Computed values

Cs2TaOBr5 in I4mm, No. 107 was studied in ωB97X, where its theoretical Eg^dir equals 8.077 eV. Co5PdAl6 in Cmmm, No. 65 (under uniaxial strain of +1.5% in the [010] direction) was studied in r2SCAN meta-GGA, where its magnetic moment per atom equals 0.20 μ_B/atom. Within PET-MAD-S 1.6 (machine-learned potential), Pb7S6Te in R-3m, No. 166 is found to have a bulk modulus B of 53 GPa. Within r2SCAN+D3(BJ), NbReS4 in R3m, No. 160 is found to have a density of electronic states g(E) within roughly 0.2 eV on either side of the Fermi level of 0.617 states/eV per atom. Within r2SCAN meta-GGA, Mg3CdAg2 in P4/mmm is found to have a cell volume per atom of 18.8 A^3/atom. Measurements on unstrained MgMoO4 (C2/m) find a volume of 13.23 Å³/atom (293 K, diffraction). Within DFT (PBEsol), β-MgMoO4 (-0.75% biaxial strain parallel to (001)) is found to have a cell volume per atom of 13.2 A^3/atom. Within r2SCAN meta-GGA, Ta5Ru in Cmmm, No. 65 is found to have a cell volume per atom of 17.1 A^3/atom. Measurements on Li2O (Fm-3m) at ambient pressure find a band gap of 8.0 eV (single crystal). anticotunnite Li2O (external pressure of 16 GPa) was studied in DFT (PBEsol), where its theoretical band-gap energy equals 7.17 eV. Within HSE06 hybrid DFT, Ni2Cu3 in Immm, No. 71 is found to have a density of electronic states g(E) within roughly 0.2 eV on either side of the Fermi level of 0.289 states/eV per atom and a highest spin magnetic moment among all atomic sites of 0.905 μ_B. SrSiOSe2 in P212121, No. 19 was studied in r2SCAN meta-GGA, where its E_form equals -2.04 eV per atom. Within EAM (force field), Ti2Ta5 in R-3m is found to have a cell volume per atom of 17.9 A^3/atom. TiPtGe in P4/nmm, No. 129 was studied in PET-OMAD-S (machine-learned potential), where its bulk modulus B equals 137 GPa. Within rev-vdW-DF2, CrPd2O6 in C2/m, No. 12 (spins antiparallel between neighbouring (010) planes) is found to have a cell volume per atom of 11.4 A^3/atom. Within HSE06 hybrid DFT, Ni2CuSn in P4/mmm, No. 123 is found to have a lowest q = 0 optical phonon frequency ν_opt (minus sign if imaginary) of 135.9 cm⁻¹. Within rSCAN, ZrVMo2N4 in P3m1, No. 156 is found to have a density of electronic states g(E) within roughly 0.2 eV on either side of the Fermi level of 0.461 states/eV per atom. RbIrSbO6 in P312, No. 149 (applied [11-20]–[0001] shear of +5.4%) was studied in vdW-DF-C09, where its density of electronic states g(E) within roughly 0.2 eV on either side of the Fermi level equals 0.692 states/eV per atom, its spin polarisation in the vicinity of the Fermi level equals 34.18 % and its highest spin magnetic moment among all atomic sites equals 0.659 μ_B. CuCPS in R3m, No. 160 was studied in r2SCANh, where its theoretical band-gap energy equals 1.39 eV. MoVPt2Se8 in P2 was studied in r2SCAN+rVV10 (remark: doubtful), where its density of electronic states g(E) within roughly 0.4 eV on either side of the Fermi level equals 0.306 states/eV per atom, its spin polarisation in the vicinity of the Fermi level equals -27.61 % and its highest spin magnetic moment among all atomic sites equals 1.574 μ_B. Within DFT-LDA, Zr5Au3 in P4/mmm, No. 123 is found to have a cell volume per atom of 19.7 A^3/atom. Within DFT (PBEsol), B6PN3Sb2 in P3m1, No. 156 is found to have a density of electronic states g(E) within roughly 0.4 eV on either side of the Fermi level of 0.203 states/eV per atom. Within r2SCAN meta-GGA, MgGa in C2/m (-0.8% uniaxial strain along [001]) is found to have a distance from Mg to its farthest first-shell neighbor of 3.315 Å and a mean transverse normal strain of 0.238 %. Au3In2 in Fddd was studied in r2SCAN meta-GGA, where its density of electronic states g(E) within roughly 0.2 eV on either side of the Fermi level equals 0.290 states/eV per atom. Within DFT-LDA, CoNi4 in I4/mmm, No. 139 is found to have a lowest q = 0 optical phonon frequency ν_opt (minus sign if imaginary) of 138.2 cm⁻¹. Pd3Se4 in C2/m, No. 12 (under uniaxial strain of -0.5% in the [100] direction) was studied in HSE06 hybrid DFT, where its cell volume per atom equals 19.4 A^3/atom. MoCoGaC in P63mc was studied in r2SCAN+rVV10, where its cell volume per atom equals 11.7 A^3/atom. Within BEEF-vdW, Y2TeS in R3m, No. 160 is found to have a density of electronic states g(E) within roughly 0.2 eV on either side of the Fermi level of 0.200 states/eV per atom, a mean magnitude of the group velocity on the Fermi surface of 3.125 10⁵ m/s and a ΔE (vs. P63/mmc phase) of 15.65 meV/atom. Within HSE12s, Y2SeO6 in I-42m (on the lattice of Y2SO6) is found to have a theoretical Eg^dir of 6.522 eV. Within r2SCAN+rVV10, C10H8N2S2 in P21/c, No. 14 (external pressure of 3 GPa) is found to have a theoretical band-gap energy of 2.58 eV. Within DFT (PBEsol), CoPb2 in Fddd, No. 70 is found to have a D_calc of 12.86 g/cm^3, an average nearest-neighbor distance of 2.754 Å, a unit-cell edge length a of 5.450 Å, a unit-cell parameter b of 10.01 Å, a length of lattice vector c of 17.93 Å and a mean distance between the lead site and the 4 closest atoms of 2.821 Å. CuNbO3 in R-3 was studied in DFT (PBEsol), where its unit-cell edge length a equals 5.228 Å, its length of lattice vector c equals 14.10 Å, its D_calc equals 6.105 g/cm^3 and its average nearest-neighbor distance equals 1.949 Å. CrMoP2 in P-3m1, No. 164 was studied in HSE06 hybrid DFT, where its theoretical band-gap energy equals 0.00 eV. Fe2Pd12ZnHg in I4/mmm, No. 139 (ferromagnetic configuration) was studied in r2SCAN meta-GGA, where its magnetic moment per atom equals 0.60 μ_B/atom.